* ScSi2NbO8 [I-4m2], +3.6% biaxial strain in the (001) plane: MACE-MPA-0 (machine-learned potential) volume 11 Å³/atom
* ZnSn3O4 [P4mm]: rev-vdW-DF2 volume 18 Å³/atom
* ordered PtSi₀.₂₅Ge₀.₇₅ [Pm], -3.6% biaxial strain in the (001) plane: GGA-PBE volume 18 Å³/atom
* Ni₃Co₂Si₁₀ [I4/mmm], at 6 GPa: WC volume 12 Å³/atom
* α-GeSe [Pnma], -1% biaxial strain in the (100) plane: DFT-LDA volume 21 Å³/atom [measured: unstrained GeSe (Pnma): volume 22.57 Å³/atom (diffraction)]
* InBAsSb [R3m], at 2 GPa: GGA-PBEsol volume 20 Å³/atom
* TaNaSO₂ [P4/mmm], +1% biaxial strain in the (110) plane: r²SCAN volume 16 Å³/atom
* ReVSe₄ [P6̄m2]: PBE+D3(BJ) volume 19 Å³/atom
* Ti₃NbSi₂Ge₂ [Pmmm], +1.5% uniaxial strain along [001]: DFT-LDA volume 15 Å³/atom
* Bi₂ZnO₆ [Pmn2₁], +1.2% uniaxial strain along [010]: GGA-PBE volume 14 Å³/atom
* CsMgCl₃ (cesium magnesium trichloride) [P6₃/mmc]: PET-OMat-S (machine-learned potential) volume 30 Å³/atom
* ThCr2Si2-type Co₂LaP₂, spins alternating (001) planes: GGA-PBEsol volume 15 Å³/atom
* ScYSi₂O₇ [C2/m]: MACE-MPA-0 (machine-learned potential) volume 13 Å³/atom
* K2Te3 [Pnma]: DFT-LDA volume 35 Å³/atom [measured: volume 37.70 Å³/atom (diffraction)]
* RhRu [C2], at 16 GPa: PET-OMAD-S (machine-learned potential) volume 13 Å³/atom
* ordered Sn₀.₂₅Ge₀.₆₂₅Si₀.₁₂₅ [P3m1], -2.4% biaxial strain in the (0001) plane: GFN1-xTB (tight binding) volume 25 Å³/atom
* Ti₂PBr [P6̄m2]: GGA-PBE volume 17 Å³/atom
* B2 ZnEr [Pm3̄m], -1% uniaxial strain along [110]: PET-OMat-S (machine-learned potential) volume 22 Å³/atom
* WC-type chromium monocarbide [P6̄m2]: GGA-PBE volume 8 Å³/atom
* SnNaSb [P6₃mc]: PET-MAD-S 1.6 (machine-learned potential) volume 31 Å³/atom
* Si [Pm-3m], at 10 GPa: r²SCAN volume 15 Å³/atom [measured: Si (Fd-3m) at ambient pressure: volume 20.02 Å³/atom (298 K, diffraction)]
* In5P4As [I-4m2], -1.5% biaxial strain in the (001) plane: GFN1-xTB (tight binding) volume 27 Å³/atom
* AgCuPtSn [F-43m]: DFT-LDA volume 16 Å³/atom
* chalcopyrite magnesium silicon nitride: DFT-LDA volume 10 Å³/atom
* Hf3V2N5 [R-3m]: MACE-MPA-0 (machine-learned potential) volume 11 Å³/atom
* wurtzite ZnS [P63mc], +2.25% uniaxial strain along [0001]: r²SCAN volume 20 Å³/atom [measured: unstrained ZnS (P63mc): volume 19.81 Å³/atom (diffraction)]
* Ti₂NBr [P6̄m2], +2% biaxial strain in the (0001) plane: PET-OMat-S (machine-learned potential) volume 14 Å³/atom
* ZnGeS₂ [P4mm]: rev-vdW-DF2 volume 21 Å³/atom
* Sr2TiNbO6 [P4/mmm], +0.8% biaxial strain in the (100) plane: PET-MAD-S 1.6 (machine-learned potential) volume 13 Å³/atom
* La₂Zr₂O₇ (lanthanum zirconium oxide) [Fd3̄m], -0.8% uniaxial strain along [001]: GGA-PBEsol volume 14 Å³/atom [measured: unstrained La2Zr2O7 (Fd-3m): volume 14.26 Å³/atom (diffraction)]
* antifluorite dimagnesium stannide: r²SCAN volume 26 Å³/atom [measured: volume 25.80 Å³/atom (diffraction)]
* Ge3Hf3N8 [Pm]: r²SCAN volume 14 Å³/atom